| Formula | Symmetry | Case | experiment | Theory | Remark | Result |
|---|---|---|---|---|---|---|
| triclinic C14H12O8S4 | P-1 | uniaxial [100] strain of +3.6% | - | M06-2X | - | calculated minimum direct energy gap 4.103 eV |
| monoclinic C13H10N4O5 | C2 | at 1.5 GPa | - | HISS | - | calculated minimum direct energy gap 3.171 eV |
| orthorhombic Ca2CO4 | Pnma | lattice fixed to that of Ca2SiO4 | - | sX-LDA | - | calculated minimum direct energy gap 4.632 eV |
| monoclinic Ba2Sr4N3H3 | C2/m | biaxially strained by +1.5% in the (010) plane | - | HSE03 | - | calculated minimum direct energy gap 2.411 eV; E(ε) − E(0) 2.215 meV/atom; average in-plane stress (tensile positive) 1.120 GPa |
| monoclinic SbAlO3 | Cm | lattice fixed to that of SbGaO3 | - | HSE06 hybrid DFT | - | calculated minimum direct energy gap 4.316 eV; median of the optical transition energies 8.913 eV |
| C18H8O4 | P21/c | - | - | DSH | - | calculated minimum direct energy gap 4.582 eV |
| tetragonal CaZrN2 | I4_1/amd | - | - | HSE12s | - | calculated minimum direct energy gap 1.056 eV |
| tetragonal MgZn4S4Te | I-4m2 | lattice fixed to that of MgCd4S4Te | - | TASK | - | calculated minimum direct energy gap 2.260 eV |
| monoclinic Na2ZnSnSSe3 | Cm | - | - | HSE06 hybrid DFT | - | calculated minimum direct energy gap 1.694 eV |
| SrHgGeSe4 | Ama2 | at 3 GPa | SrHgGeSe4 (Ama2) at ambient pressure: band gap = 2.42 eV (powder) | HSE06 hybrid DFT | - | calculated minimum direct energy gap 1.892 eV |
| trigonal MgZn2O3 | P3m1 | - | MgZn2O3 (alloy, P63mc): band gap = 3.99 eV (film, optical transmission) | DFT (PBEsol) | - | calculated minimum direct energy gap 1.184 eV |
| S | P3221 | +1.5% biaxial strain in the (11-20) plane | - | HSE06+D3 | - | calculated minimum direct energy gap 3.495 eV; directional harmonic mean hole mass ⟨1/m_h*⟩⁻¹ 1.584 m0; E(ε) − E(0) 2.416 meV/atom; average in-plane stress (tensile positive) 1.041 GPa |
| monoclinic C4H8N2O4 | C2/m | at 4 GPa | - | HSE06+D3 | - | calculated minimum direct energy gap 4.535 eV |
| orthorhombic CsLaCdTe3 | Cmcm | uniaxial ε_[100] = +1.5%, ε_⊥ = 0 | - | B3LYP | - | calculated minimum direct energy gap 2.861 eV |
| triclinic C14H14N4O6 | P-1 | - | - | OFR2 | - | calculated minimum direct energy gap 1.991 eV |
| trigonal ordered Cd0.125Zn0.875O | P3m1 | biaxially strained by +2% in the (11-20) plane | - | DFT (PBEsol) | doubtful: the gap is so narrow that the bands may be crossed or inverted | calculated minimum direct energy gap 0.094 eV |
| cubic MgRh2S4 | Fd-3m | lattice fixed to that of MnRh2S4 | - | GW (G0W0@HSE06) | - | calculated minimum direct energy gap 2.054 eV |
| hexagonal Sr2CuZn2Sb3 | P6_3/mmc | - | - | HSE12 | - | calculated minimum direct energy gap 0.315 eV |
| trigonal Cd2Al2Se3Te2 | P-3m1 | biaxially strained by -3% in the (0001) plane | - | r2SCAN+D4 | - | calculated minimum direct energy gap 1.346 eV |
| orthorhombic InGa5P6 | Pmm2 | +2.25% [100]/[010] shear strain | - | HSE06@PBE | - | calculated minimum direct energy gap 2.179 eV |
| X2-Y2SiO5 | - | - | optical gap = 6.69 eV (8 K) | r2SCANh | - | calculated minimum direct energy gap 6.272 eV |
| monoclinic Sb2AsS2 | C2/m | (001) biaxial strain, ε_∥ = +2.25%, ε_⊥ = 0 | - | HSEsol | - | calculated minimum direct energy gap 0.765 eV |
| monoclinic C10H8BrP3O2 | P2_1/m | - | - | B1WC | - | calculated minimum direct energy gap 3.385 eV |
| monoclinic CaPbP2O8 | C2/c | - | - | HSE06 hybrid DFT | - | calculated minimum direct energy gap 3.076 eV; median of the optical transition energies 10.88 eV |
| monoclinic CuGaTe2 | Pm | biaxially strained by -0.8% in the (001) plane | unstrained CuGaTe2 (chalcopyrite, I-42d): band gap = 1.2 eV (300 K) | HSE06+D3(BJ) | doubtful | calculated minimum direct energy gap 0.948 eV |
| tetragonal ordered CdSe0.2Te0.8 | I-4 | +2.25% [110]/[001] shear strain | unstrained CdSe0.2Te0.8 (alloy, F-43m): band gap = 1.43 eV (photoluminescence) | r2SCAN meta-GGA | - | calculated minimum direct energy gap 1.044 eV |
| tetragonal Cs2TeO2F4 | I4/mmm | at 3 GPa | - | HSE06 hybrid DFT | - | calculated minimum direct energy gap 5.340 eV |
| rhombohedral B3N2As | R32 | (0001) biaxial strain, ε_∥ = -2.25%, ε_⊥ = 0 | - | optB88-vdW | - | calculated minimum direct energy gap 1.655 eV |
| monoclinic C6H9N3S2 | P2_1 | biaxially strained by -1.5% in the (001) plane | - | optB88-vdW | - | calculated minimum direct energy gap 1.693 eV |
| MgIn2Se4 | P-42m | - | - | HSE06 hybrid DFT | - | calculated minimum direct energy gap 2.057 eV; directional harmonic mean hole mass ⟨1/m_h*⟩⁻¹ 0.452 m0 |
| monoclinic ordered In0.5Al0.5Cl3 | C2 | uniaxial [100] strain of +1% | - | rev-vdW-DF2 | - | calculated minimum direct energy gap 3.606 eV |
| orthorhombic Hg2Cd3Se4Te | Imm2 | (100) biaxial strain, ε_∥ = +2%, ε_⊥ = 0 | - | HSE06 hybrid DFT | - | calculated minimum direct energy gap 0.513 eV |